Simulation summary

Compound & Symmetry & System & Method & Remark & Result & experimental value \\
\hline
VPd$_{3}$ & R$\bar{3}$m & - & HSE & - & theoretical band-gap energy 0.00 eV & - \\
rutile SnO2 & P42/mnm & - & r²SCAN & doubtful: two programs disagree under PBEsol & ε$_{s}$ 11.1 & static permittivity 13 (cassiterite, natural mineral grains) \\
IrPtAl$_{2}$ & P4/mmm & - & optB88-vdW & - & volume 14.3 Å3/atom & - \\
V$_{2}$SSe$_{2}$Te & P3m1 & - & r2SCAN+rVV10 & - & ρ 5.473 g cm⁻³; avg. NN distance r$_{NN}$ 2.486 angstrom; a-axis length 3.432 angstrom; length of lattice vector c 12.48 angstrom; mean bond length between the V site and its 6 nearest neighbours 2.521 angstrom & - \\
Tm$_{2}$In & P6$_{3}$/mmc & - & GGA-PBEsol & - & volume 27.3 Å3/atom & volume 26.58 Å³/atom (diffraction) \\
CaIn$_{2}$SnO$_{6}$ & R3 & under 6 GPa & HISS & without LO-TO splitting & ω$_{max}$(Γ) 690 cm^-1 & - \\
MgZn$_{2}$S$_{2}$Se & I$\bar{4}$m2 & strained +2.25% in shear between [110] and [001] & r²SCAN & - & avg. NN distance r$_{NN}$ 2.383 angstrom; minimum first-shell coordination distance d$_{min}$ of Zn 2.358 angstrom; maximum first-shell bond length around zinc 2.444 angstrom & - \\
Rb$_{2}$PbCd$_{2}$Se$_{4}$ & C2/m & +3% [010] uniaxial strain, lateral dimensions fixed & r²SCAN & - & avg. NN distance r$_{NN}$ 2.904 angstrom; minimum first-shell coordination distance d$_{min}$ of Cd 2.588 angstrom; maximum first-shell bond length around cadmium 2.793 angstrom & - \\
LaMnSi & P4/nmm & - & r2SCAN+D3(BJ) & - & lowest q = 0 optical phonon frequency ν$_{opt}$ (minus sign if imaginary) 74.51 cm^-1 & - \\
AcZn$_{2}$PN$_{4}$ & I$\bar{4}$2m & biaxially strained by +0.75% in the (100) plane & r²SCAN & - & strain energy per atom 0.989 meV atom⁻¹; average in-plane stress (tensile positive) 1.671 GPa & - \\
Pb$_{3}$SnSeTe$_{3}$ & P4/mmm & biaxially strained by +1% in the (001) plane & GAM & - & strain energy per atom 1.659 meV atom⁻¹; average in-plane stress (tensile positive) 0.805 GPa & - \\
Zn$_{3}$CdS$_{4}$ & P$\bar{4}$3m & - & AM05 & - & formation energy referenced to the F$\bar{4}$3m phases of ZnS and CdS 15.44 meV atom⁻¹ & - \\
KCuO & I4/mmm & - & MACE-MPA-0 (machine-learned potential) & - & lowest q = 0 optical phonon frequency ν$_{opt}$ (minus sign if imaginary) 58.66 cm^-1 & - \\
Ti2SiGeO8 & I-4m2 & on the lattice of Sn2SiGeO8 & HSE & - & theoretical band-gap energy 3.83 eV & - \\
Mo$_{4}$Ag & I4/m & - & PET-OMat-S (machine-learned potential) & without LO-TO splitting & ω$_{max}$(Γ) 219 cm^-1 & - \\
cubic perovskite CsYbCl3 & Pm-3m & +1.6% uniaxial strain along [110] & SG4 & 4f levels left out & strain energy per atom 0.765 meV atom⁻¹; uniaxial stress (tension positive) 0.553 GPa & - \\